{"compound": "LiNiO₂", "space_group": "P2₁/c, No. 14", "method": "r2SCAN meta-GGA", "computed direct band gap [eV]": 0.87, "experiment": "LiNiO2 (R-3m): band gap = 0.4 eV (powder)"}
{"compound": "SrO₂", "space_group": "Pnma, No. 62", "method": "HSE06 hybrid DFT", "computed direct band gap [eV]": 4.68}
{"compound": "RbNa(IO3)2", "space_group": "R3", "method": "HSE06 hybrid DFT", "computed direct band gap [eV]": 4.41}
{"compound": "Be₂(BO₃)(OH)·H₂O", "space_group": "P1, No. 1", "method": "HSE06 hybrid DFT", "computed direct band gap [eV]": 7.71}
{"compound": "Hg₃Al₂S₂Br₄", "space_group": "P1̄, No. 2", "method": "HSE06 hybrid DFT", "computed direct band gap [eV]": 3.00}
{"compound": "Na₄CuAuAs₂", "space_group": "C2/m, No. 12", "method": "HSE06 hybrid DFT", "computed direct band gap [eV]": 1.10}
{"compound": "PbReO₄I", "space_group": "P3m1, No. 156", "method": "HSE06 hybrid DFT", "computed direct band gap [eV]": 2.78}
{"compound": "Ba₂AuO₃", "space_group": "C2/m, No. 12", "method": "HSE06 hybrid DFT", "computed direct band gap [eV]": 2.97, "bandgap calculated with spin–orbit coupling (SOC) [eV]": 2.47}
{"compound": "KNbS2", "space_group": "P63/mmc", "method": "HSE06 hybrid DFT", "computed direct band gap [eV]": 1.59}
{"compound": "CoZrCl7", "space_group": "C2/m", "method": "HSE06 hybrid DFT", "computed direct band gap [eV]": 3.34}
{"compound": "Cu₃AsS₄", "space_group": "Pmn2₁, No. 31", "method": "HSE06 hybrid DFT", "computed direct band gap [eV]": 1.34, "density [g/cc]": 4.41, "decomposition energy (negative if stable) [meV per atom]": -37, "experiment": "smallest direct gap = 1.44 eV (optical and photocurrent spectra), density = 4.4 g/cm³ (enargite, specific gravity)"}
{"compound": "SmSI", "space_group": "R3̄m, No. 166", "method": "HSE06 hybrid DFT", "remark": "4f levels left out", "computed direct band gap [eV]": 3.61}
{"compound": "MoSi₂P₂Te₂", "space_group": "P6̄m2, No. 187", "method": "HSE06 hybrid DFT", "computed direct band gap [eV]": 1.02}
{"compound": "NaBa₃S₃Br", "space_group": "R3m, No. 160", "method": "HSE06 hybrid DFT", "computed direct band gap [eV]": 3.18}
{"compound": "Ta3Rh3ZnSb2", "space_group": "Imm2", "method": "HSE06 hybrid DFT", "computed direct band gap [eV]": 1.30, "density [g/cc]": 11.50, "decomposition energy (negative if stable) [meV per atom]": 53}
{"compound": "BePO₂N", "space_group": "Cc, No. 9", "method": "HSE06 hybrid DFT", "computed direct band gap [eV]": 8.18}
{"compound": "CdAlSiAs₃", "space_group": "C222₁, No. 20", "method": "HSE06 hybrid DFT", "computed direct band gap [eV]": 1.91}
{"compound": "AgSbSe₂", "space_group": "C2/c, No. 15", "method": "HSE06 hybrid DFT", "computed direct band gap [eV]": 1.79}
{"compound": "InSiHSe₄", "space_group": "P2, No. 3", "method": "GGA-PBEsol", "computed direct band gap [eV]": 1.26}
{"compound": "LiAt", "space_group": "Fm3̄m, No. 225", "method": "HSE06 hybrid DFT", "computed direct band gap [eV]": 3.68}
{"compound": "KLuHfSe₄", "space_group": "P2/m, No. 10", "method": "HSE06 hybrid DFT", "computed direct band gap [eV]": 1.94}
{"compound": "AuSCl", "space_group": "P2₁/c, No. 14", "method": "HSE06 hybrid DFT", "computed direct band gap [eV]": 2.20}
{"compound": "LiZnGaO3", "space_group": "Cmc21", "method": "HSE06 hybrid DFT", "computed direct band gap [eV]": 3.87, "density [g/cc]": 4.74}
{"compound": "NaAlSiO₄", "space_group": "P6₃, No. 173", "system": "NSP calculation", "method": "r2SCAN meta-GGA", "computed direct band gap [eV]": 4.56}
{"compound": "GeI₂", "space_group": "P6₃mc, No. 186", "method": "HSE06 hybrid DFT", "computed direct band gap [eV]": 2.62, "experiment": "GeI2 (P-3m1): band gap = 2.59 eV (optical measurement)"}
{"compound": "beta-HgS", "space_group": "F-43m", "method": "HSE06 hybrid DFT", "computed direct band gap [eV]": 0.39, "experiment": "HgS (F-43m): optical gap = 0.54 eV (film, absorption edge from transmission and reflection)"}
{"compound": "β-GaS", "method": "vdW-DF-cx", "computed direct band gap [eV]": 1.70, "experiment": "smallest direct gap = 3.05 eV (hexagonal)"}
{"compound": "K₂(N₃)Cl", "space_group": "R3̄m, No. 166", "method": "HSE06 hybrid DFT", "computed direct band gap [eV]": 5.56}
{"compound": "BaPdO₂", "space_group": "Cmcm, No. 63", "method": "HSE06 hybrid DFT", "computed direct band gap [eV]": 3.76}
{"compound": "NaInO2", "space_group": "R-3m", "method": "HSE06 hybrid DFT", "computed direct band gap [eV]": 3.68, "density [g/cc]": 5.69, "decomposition energy (negative if stable) [meV per atom]": -155, "experiment": "band gap = 3.9 eV (rhombohedral delafossite, powder, diffuse reflectance spectroscopy)"}
{"compound": "Cu2P2SeS", "space_group": "P21", "method": "HSE06 hybrid DFT", "computed direct band gap [eV]": 1.51}
{"compound": "YF3", "space_group": "P63/m", "method": "HSE06 hybrid DFT", "computed direct band gap [eV]": 10.61}